When Mg4La2PtAg (Amm2) is calculated with r2SCAN+SOC, the V/N is 24.3 Å^3/atom.

When Bi3SbSe2Te4 (#6) (-1% biaxial strain in the (010) plane) is calculated with rev-vdW-DF2, the V/N is 31.9 Å^3/atom.

We ran PBEsol on LiAg4 (Immm) and found that its V/N is 16.2 Å^3/atom.

When Ba3Fe2CuO8 (barium iron copper oxide) (#47) is calculated with PBEsol, the V/N is 12.8 Å^3/atom.

When W2Ru5Ni (Amm2) (+2% biaxial strain in the (001) plane) is calculated with PET-MAD-S 1.6 (machine-learned potential), the V/N is 14.0 Å^3/atom.

We ran PBEsol on indium oxide (In2O3) (#12) (at 2 GPa) and found that its V/N is 12.1 Å^3/atom. Experiment gives In2O3 (R-3c) at ambient pressure a volume of 12.61 Å³/atom (diffraction).

When In4CdS3 (P2/c) is calculated with r2SCAN, the V/N is 24.0 Å^3/atom.

We ran GFN1-xTB (tight binding) on Ga3Al2P4Sb (#160) (-2.25% biaxial strain in the (11-20) plane) and found that its V/N is 22.5 Å^3/atom.